Calculated properties

Compound; Space group; System; Theory; Result; experimental value
orthorhombic Al2InGaSe4; I222; -; r2SCAN; average DOS within approximately ±0.4 eV of the Fermi level 0.056 states/eV per atom; -
2H epsilon-gallium selenide; -; free-standing 2D crystal, 4L; PBE+D3(BJ); effective mass of electrons 0.13 m_0; -
rhombohedral TiNiSi4(11-20); R-3m; t_film = 7.3 Å; r2SCAN; surface energy per unit area 1.55 J/m²; -
rock-salt cesium iodide; -; I-site Br, site fraction 1/16; HSE06@PBE; "computed largest energy gap near the Fermi level 4.929 eV; computed gap between the highest occupied and lowest unoccupied levels 4.929 eV"; undoped CsI (Pm-3m): band gap = 6.2 eV